Simulation summary

formula, symmetry, system, theory, calculated band-gap energy [eV], measured
rock-salt PbTe, Fm-3m, -, DFT (r2SCAN), 1.09, "band gap = 0.29 eV (powder, diffuse reflectance)"
Mg3BeAl4Si4C9, Cmcm, -, DFT-LDA, 2.12, -
ordered WSe0.25S1.75, P6_3mc, start: r²SCAN, GW (G₀W₀@r²SCAN), 1.75, -
aluminum fluoride (AlF3), Pnma, -, hybrid DFT (HSE06), 9.14, AlF3 (R-3c): band gap = 11.0 eV (approximate value)
K5CuO2Se, P4/mmm, -, HSEsol, 2.62, -
BiSc4IrSb4I30, P1, -, hybrid DFT (HSE06), 2.57, -
α-Bi2Ti4O11, -, -, DD-r²SCANH with spin-orbit coupling, 3.88, "optical gap = 3.24 eV (monoclinic, powder, UV-Vis diffuse reflectance)"
ZnHfTa2O8, P-421m, -, hybrid DFT (HSE06), 4.60, -